Computed values

PBEsol+SOC gives MgTaN2 (R-3m) (remark: doubtful: it includes the strain energy of another functional's geometry) an E_form of -1.2 eV per atom. GGA-PBEsol predicts that Y2CuZnAs2O2 (P-4m2) (remark: without LO-TO splitting) has an ω_max(Γ) of 530 cm^-1. DFT-LDA predicts that wurtzite CdTe ([0001] axis strained uniaxially by -0.5%) has a softest optical mode frequency at q = 0 (negative if unstable) of 26.04 cm^-1. PET-OMat-S (machine-learned potential) gives LiCuSc2Se4 (I-42m) an atomic volume of 26 Å^3/atom. r2SCAN meta-GGA gives Föppl-structure LiO (biaxially strained by +1% in the (11-20) plane) (remark: without LO-TO splitting) an ω_max(Γ) of 830 cm^-1. When unstrained LiO (P63/mmc) is measured, the highest zone-centre phonon is 790 cm⁻¹ (powder, Raman). HSE06 hybrid DFT gives BaPtSnGe2 (I4mm) an E_form of -0.7 eV per atom. GGA-PBEsol predicts that SrGeSO6 (P312) has a softest optical mode frequency at q = 0 (negative if unstable) of 130.6 cm^-1, an average high-frequency dielectric constant of 3.424, a directionally averaged long-wavelength refractive index of 1.850 and a double refraction (ne − no) of -0.139. HISS predicts that InGaP2 (R3m) (on the lattice of InGaAs2) has a calculated Eg of 1.4 eV. In the lab, unstrained InGaP2 (alloy, F-43m) shows a band gap of 1.9 eV (295 K). HISS gives La2Fe2Al2C (C2/m) an atomic volume of 19 Å^3/atom. r2SCAN meta-GGA predicts that Sn2Ge5C (Cmm2) (biaxially strained by +0.8% in the (100) plane) has an a of 7.866 Å, a b-axis length of 8.063 Å, a cell length c of 5.713 Å, a ρ_calc of 5.614 g/cm3, an average nearest-neighbour interatomic distance of 2.305 Å and a shortest Ge nearest-neighbour distance of 2.135 Å. vdW-DF3-opt2 predicts that TaTi3Si4 (Pmm2) has a density of states N(E) averaged over approximately EF ± 0.2 eV of 0.472 states/eV per atom. r2SCAN+D3(BJ)-ATM gives LiIrSe2 (P-3m1) a calculated Eg of 1.0 eV. PBEsol+DMFT predicts that SrHfCoAs2 (I-4m2) has a largest screened d-shell local moment in the paramagnetic phase of 0.685 Bohr magnetons, a largest instantaneous d-shell moment m_inst of 1.547 Bohr magnetons and a quasiparticle mass renormalisation of 1.965. GGA-PBEsol predicts that Lu2In2S (R-3m) has an elastic stiffness coefficient c33 of 144.5 GPa, an elastic stiffness coefficient c44 of 15.00 GPa, a Poisson's ratio νH in the Hill approximation of 0.343, a vL (polycrystal) of 3.394 km/s, an isotropic aggregate VS of 1.659 km/s and a ΘD (elastic) of 193.2 K. AM05 predicts that MgO2 (Pa-3) (-1.5% uniaxial strain along [001]) (remark: without LO-TO splitting) has an ω_max(Γ) of 918 cm^-1. rVV10 predicts that Sn2O3 (R-3) (remark: without LO-TO splitting) has an ω_max(Γ) of 587 cm^-1.